Q: What does HSE06@PBE give for the (11-20) facet of trigonal BaZrS3 (space group P3m1) (4.5 Å thick film)?
A: The valence band maximum below the vacuum level is 6.05 eV.

Task: estimate the GGA-PBE result for a sheet of alpha-GeSe (space group Pnma) (number of layers: 3).
Answer: valence band maximum below the vacuum level 4.46 eV
As measured, GeSe (orthorhombic (GeS-type, Pnma)) has an ionisation energy of 5.47 eV (photoemission).

Q: What does r2SCAN meta-GGA give for the (100) facet of alpha-PbO2-type SnO2 (space group Pbcn) (9.5 Å thick film)?
A: The valence band maximum below the vacuum level is 8.29 eV.
In experiments on SnO2 (P42/mnm), the ionisation energy is 7.9 eV.

Q: What does DFT-LDA give for the (110) facet of chalcopyrite CuGaSe2 (4.0 Å thick film)?
A: The valence band maximum below the vacuum level is 5.88 eV.